Simulation summary

DFT (PBEsol) predicts that Na3H2F in I4/mmm has a cell volume per atom of 13.2 Å³/atom. In experiments on Ag2Te3Mo3O16 (C2), the volume is 14.22 Å³/atom (293 K, diffraction). DFT (r2SCAN) predicts that Ag2Te3Mo3O16 in C2 has a cell volume per atom of 14.3 Å³/atom. In the lab, TiPt3 (Pm-3m) shows a volume of 14.80 Å³/atom (diffraction). hybrid DFT (HSE06) predicts that L12 TiPt3 in Pm-3m has a cell volume per atom of 14.9 Å³/atom. PET-MAD-S 1.6 (machine-learned potential) gives cubic CrMgBa2O6 in Fm-3m, No. 225 a cell volume per atom of 12.5 Å³/atom.